First-principles data

formula & symmetry & measured & method & remark & result \\
\hline
NaB15 & Imma & a = 5.847, b = 10.298, c = 8.415 Å (diffraction, on the paper's own axes) & r2SCAN+D4 & - & lattice constant a 5.821 Å; lattice constant b 10.238 Å; lattice constant c 8.401 Å \\
fluorite-type lanthanum dihydride & Fm-3m, no. 225 & a = 5.663 Å & PBE0 & - & lattice constant a 5.654 Å \\
palladium iodate & Pbca, no. 61 & a = 5.839, b = 6.037, c = 15.071 Å (293 K, diffraction, on the paper's own axes) & LAK & - & lattice constant a 6.032 Å; lattice constant b 6.228 Å; lattice constant c 15.034 Å \\
InAlP2 & I-42d & Al0.5In0.5P (alloy, F-43m): smallest direct gap 2.69 eV (film, 5 K) & PBE0 & - & theoretical band gap 3.01 eV \\
Rb$_2$CuVS$_4$ & Fddd, no. 70 & - & optB88-vdW & - & energy of formation -1.16 eV per atom \\
calcite-type zinc carbonate & - & a = 4.66, c = 14.99 Å (smithsonite) & HSEsol & - & lattice constant a 4.619 Å; lattice constant c 14.838 Å \\
tantalum nickel sulfide & Cmcm, no. 63 & band gap 0.27 eV (orthorhombic layered Cmcm, single crystal, infrared spectroscopy) & B3LYP & it relaxed far from the starting structure & theoretical least direct gap 1.25 eV \\
chalcopyrite copper gallium selenide & - & refractive index 2.74 (single crystal, at 2480 nm, at 0.5 eV), size of the birefringence 0.007 (ne > no) & HSE & of the electrons alone, at long wavelengths & refractive index 2.76; birefringence 0.0105 \\
lithium strontium aluminum fluoride & P-31c, no. 163 & - & vdW-DF-cx & - & energy of formation -3.66 eV per atom \\
rhombohedral bismuth(III) telluride & R-3m, no. 166 & C33 47.68 GPa (single crystal, 300 K, sound velocity), C44 25 GPa (Brillouin scattering near the c axis), C66 23.35 GPa (single crystal, 300 K, sound velocity) & rVV10 & - & elastic constant C33 37.2 GPa; elastic constant C44 22.4 GPa; elastic constant C66 23.3 GPa \\
NaVSi$_2$O$_6$ pyroxene & - & volume 10.67 Å³/atom (296 K, diffraction) & vdW-DF-cx & - & volume 10.7 Å³ per atom \\
CaTa4O11 & P6322 & - & PBE+D3 & of the electrons alone, at long wavelengths & refractive index 2.27; birefringence 0.0661 \\
wurtz-stannite Cu$_2$MgSiS$_4$ & - & - & PBE+D3 & - & energy of formation -0.73 eV per atom \\
MgS & F-43m & MgS (Fm-3m): volume 17.61 Å³/atom (diffraction) & r²SCAN & - & volume 22.6 Å³ per atom \\
dithallium tritelluride & Cc, no. 9 & volume 32.91 Å³/atom (diffraction) & r2SCAN0 & - & volume 37.2 Å³ per atom \\
K$_3$Nb$_2$AsSe$_{11}$ & Cc, no. 9 & volume 27.76 Å³/atom (diffraction) & HSE & - & volume 29.1 Å³ per atom \\